Computed values

Compound	Symmetry	Case	Theory	Result	measured
zinc oxide (ZnO)	No. 44	biaxially strained by -4.5% in the (110) plane	HSE06	calculated largest energy gap near the Fermi level 2.385 eV; calculated gap between the highest occupied and lowest unoccupied levels 2.385 eV	unstrained ZnO (hexagonal): band gap = 3.2 eV (300 K, direct)
ordered In₀.₅Ga₀.₅N	No. 115	neutral indium monovacancy (V_In), 32-atom supercell	r2SCAN	total magnetization of the cell 3 μ_B; maximum local spin moment 0.257 μ_B	-
(0001) intermetallic Li₂MgPb surface	No. 194	4.3-Å-thick slab	RPBE	electron affinity (EA) 2.57 eV	-
CdI2-type hafnium disulfide	-	nanosheet, 1 monolayer	GLLB-SC	me* 0.45 m0	-
ThB6	Pm-3m	-	r2SCAN	lattice parameter a 4.108 angstrom; crystallographic density Dx 7.110 g/cm3; nearest-neighbor distance averaged over all atoms 1.823 angstrom; min. internuclear distance 1.624 angstrom	a = 4.113 Å (diffraction), density = 6.99 g/cm³ (298 K)
tellurium (Te)	No. 152	(0001) face, 10.0-Å-thick slab	PW91+SOC	WF 4.56 eV	Te (hexagonal, P3121): work function = 4.95 eV
(010) ordered Si₀.₅Ge₀.₂₅Sn₀.₂₅ surface	No. 8	5.1-Å-thick slab	PBEsol	surface energy 0.55 J m⁻²	-
Mo3ReS8	Pmm2	neutral Re-on-Mo antisite (site 1 of 3), 24-atom cell, from the pure elements	PBE+D3(BJ)	formation enthalpy 1.58 eV	-
In2GaP2Sb	P3m1	-	PBE	lattice parameter a 4.259 angstrom; lattice constant c 10.56 angstrom; crystallographic density Dx 4.834 g/cm3; nearest-neighbor distance averaged over all atoms 2.579 angstrom; min. internuclear distance 2.547 angstrom	-
CeCu2Ge2	I4/mmm	(100) surface, 6.2 Å film	PBEsol	nearest-neighbor distance averaged over all atoms 2.532 angstrom; film thickness t from the outermost nuclear positions 4.392 angstrom; min. internuclear distance 2.374 angstrom	-
scandium lead tantalum oxide ScPb₂TaO₆	No. 38	bismuth atom occupying a lead lattice site (Bi_Pb), 1/6 substitution	r2SCAN+SOC	calculated largest energy gap near the Fermi level 2.578 eV; calculated gap between the highest occupied and lowest unoccupied levels 0.000 eV	-
GaAl3O6	R3	neutral Al vacancy (site 1 of 3), 40-atom cell, from the pure elements	PBEsol	formation enthalpy 12.30 eV	-